{"compound": "CrNiAs", "space_group": "P-62m", "system": "-3.6% biaxial strain in the (0001) plane", "method": "DFT (PBEsol)", "volume per atom [Å3/atom]": 12.3, "expt.": "unstrained CrNiAs (P-62m): volume = 13.09 Å³/atom (diffraction)"}